DFT results

Within r²SCAN, TiNbRu2 (space group P4/mmm, No. 123) is found to have a volume of 15.1 Å³/atom. Sc4SnN2S (space group P-6m2, No. 187) was studied in r²SCAN, where its volume equals 15.7 Å³/atom. ordered Sn0.5Ge2.5C (space group R3m, No. 160) was studied in GFN1-xTB (tight binding) (remark: without LO-TO splitting), where its highest zone-center phonon frequency equals 942 cm-1. lithium niobate-type zinc metagermanate (sheared by +1.8% between the [1-100] and [11-20] axes) was studied in PBEsol, where its calculated smallest direct gap equals 1.642 eV. LaLu3N2Se2F2 (space group Cm, No. 8) was studied in r²SCAN, where its mean distance from La to its 3 nearest neighbours equals 2.398 Å and its mean distance from Lu to its 3 nearest neighbours equals 2.267 Å. Within r2SCAN+D3(BJ)-ATM, bismuth antimonate (space group P1, No. 1) is found to have a calculated band gap of 1.71 eV. ZrAuAl (space group P-6m2) was studied in rev-vdW-DF2, where its density of states within about 0.2 eV of the Fermi level equals 0.623 states/eV per atom and its mean Fermi velocity equals 4.009 10⁵ m/s. Ti2PtPd (space group Cmmm) was studied in MACE-MPA-0 (machine-learned potential), where its formation energy equals -0.73 eV/atom. Ca4N2ClI (space group R-3m) (-1.2% biaxial strain in the (11-20) plane) was studied in SevenNet-l3i5 (machine-learned potential), where its lowest optical phonon at the zone centre (negative if imaginary) equals 56.99 cm⁻¹. Ag2NaInI4 (space group P2/m, No. 10) was studied in PBEsol, where its mean electron effective mass equals 0.29 m_e. Within r2SCAN+rVV10, ordered CsK0.5Rb0.5S (space group P-4m2, No. 115) is found to have a formation energy of -1.27 eV/atom. Within MACE-MPA-0 (machine-learned potential), LaIrIn2 (space group Cmcm, No. 63) is found to have a formation energy of -0.59 eV/atom. EuGe2-type barium disilicide was studied in r²SCAN, where its lattice constant a equals 4.057 Å, its lattice constant c equals 5.376 Å, its density equals 4.193 g/cm³, its mean distance to the nearest neighbour equals 2.732 Å, its shortest distance from Ba to its first shell of neighbours equals 3.314 Å and its longest distance from Ba to its first shell of neighbours equals 3.314 Å. When BaSi2 (P-3m1) is measured, a = 4.047, c = 5.33 Å (diffraction) and the density is 4.26 g/cm³ (high-pressure form, EuGe2 type). Within mTASK, CsLiMgO2 (space group C2/m) is found to have a calculated smallest direct gap of 6.028 eV. SnSi4C (space group Imm2, No. 44) (pressure: 8 GPa) was studied in HSE06, where its density of states within about 0.2 eV of the Fermi level equals 0.185 states/eV per atom. AgCu2GaS4 (space group I-42m, No. 121) was studied in PBEsol, where its elastic constant C33 equals 98.54 GPa, its elastic constant C44 equals 25.47 GPa and its Poisson's ratio (Hill average) equals 0.403. Within PET-OMat-S (machine-learned potential), ordered RhCd0.5Hg1.5 (space group Cmmm, No. 65) (uniaxial strain ∥ [010]: -3%) is found to have a volume of 18.6 Å³/atom. Within PET-MAD-S 1.6 (machine-learned potential), Mg3WN3 (space group Cmcm, No. 63) is found to have a formation energy of -0.80 eV/atom. Within r²SCAN, BeMg3Te4 (space group Cm, No. 8) is found to have a calculated band gap of 2.85 eV. WVS2Se2 (space group P-6m2, No. 187) was studied in r2SCAN+D3(BJ) (remark: without LO-TO splitting), where its highest zone-center phonon frequency equals 429 cm-1. ordered Zn0.5Cd0.5Se (space group Pmc2_1, No. 26) was studied in r²SCAN, where its calculated band gap equals 1.36 eV. In experiments on Zn0.5Cd0.5Se (alloy, F-43m), the band gap is 2.1 eV (experimental value quoted from Adachi's 2009 compilation). LiCa4P3N6 (space group Im-3m) was studied in HSE06, where its Poisson's ratio (Hill average) equals 0.257, its longitudinal speed of sound in a polycrystal equals 6.455 km/s, its transverse speed of sound in a polycrystal equals 3.691 km/s and its elastic Debye temperature equals 496.2 K. Within r²SCAN, Y2IrRh (space group Fm-3m, No. 225) is found to have a formation energy of -0.91 eV/atom. Within HISS, WAl3 (space group P4/mmm, No. 123) is found to have a volume of 15.5 Å³/atom. Al4TiSnO10 (space group Amm2) was studied in BEEF-vdW (remark: doubtful), where its hole mass (harmonic mean over directions) equals 2.188 m_e. Within r2SCAN+D3(BJ), WMo2S5Te (space group P3m1, No. 156) is found to have a lowest optical phonon at the zone centre (negative if imaginary) of 22.55 cm⁻¹. Ta2PtAl3 (space group R-3m, No. 166) was studied in EAM (force field) (remark: doubtful: it relaxed to a cell whose proportions differ from the given one's by over 8%), where its volume equals 16.9 Å³/atom. Within PET-OMat-S (machine-learned potential), CoIn2 (space group I4/mcm, No. 140) is found to have a bulk modulus of 70 GPa. Within PET-MAD-S 1.6 (machine-learned potential), Sr3GeN3 (space group R-3, No. 148) is found to have a volume of 18.9 Å³/atom. ordered Sn0.25Si0.75 (space group R-3m, No. 166) (-1.5% isotropic strain within the (0001) plane) was studied in r²SCAN, where its energy relative to the unstrained cell equals 6.010 meV/atom and its mean in-plane stress, positive in tension equals -2.806 GPa. Pt7Ni2 (space group P-31m, No. 162) (pressure: 5 GPa) was studied in PBEsol, where its net magnetic moment equals 0.35 μB/atom. PbSbO2Cl (space group Cmcm) was studied in PBEsol, where its volume equals 18.4 Å³/atom. In the lab, PbSbO2Cl (Cmcm) shows a volume of 18.69 Å³/atom (diffraction).